{"formula": "InN(10-10) surface", "case": "9.2 Å film", "xc": "GGA-PBE", "IP [eV]": 5.1}
{"formula": "Na2LaLuS4(0 1 0) surface", "sg": "C2/m", "case": "10.1 Å film", "xc": "GGA-PBE", "IP [eV]": 4.7}
{"formula": "norsethite BaMgC2O6(11-20) surface", "sg": "R-3m", "case": "7.5 Å film", "xc": "HSE06@PBE", "IP [eV]": 7.8}
{"formula": "ZrSiC2(11-20) surface", "sg": "P3m1", "case": "6.6 Å film", "xc": "DFT-LDA", "IP [eV]": 4.1}
{"formula": "zinc-blende AlP(1 1 0) surface", "case": "9.7 Å film", "xc": "GGA-PBEsol", "IP [eV]": 5.7}
{"formula": "Bi2Sb2S3Te3(0 1 0) surface", "sg": "Cm", "case": "4.1 Å film", "xc": "GGA-PBEsol", "IP [eV]": 5.0}
{"formula": "GeSb2STe3", "sg": "R3m", "case": "two-dimensional (2D) nanosheet, 1 layer", "xc": "HSE", "remark": "doubtful", "IP [eV]": 5.1}
{"formula": "In3GaTe2Se2(1 0 0) surface", "sg": "C2", "case": "4.1 Å film", "xc": "r²SCAN", "remark": "doubtful: the cells may differ in a second way, such as a distortion that only some of them made, so their differences needn't come from the stated change", "IP [eV]": 5.5}
{"formula": "rock-salt ScN(0 0 1) surface", "case": "4.5 Å film", "xc": "GGA-PBE", "IP [eV]": 3.4}
{"formula": "Ge2SSe", "sg": "Pmc21", "case": "two-dimensional (2D) nanosheet, 2 layers", "xc": "rev-vdW-DF2", "remark": "doubtful", "IP [eV]": 4.8, "measured": "Ge2SSe (alloy, Pnma): ionisation energy = 5.6 eV (XPS)"}
{"formula": "InTe", "sg": "P63/mmc", "case": "two-dimensional (2D) nanosheet, 3 layers", "xc": "PBEsol+D3", "IP [eV]": 4.7}
{"formula": "MoWS4", "case": "neutral S vacancy (next to 1 Mo and 2 W) in a sheet, 36-atom cell", "xc": "GGA-PBEsol", "IP [eV]": 5.8}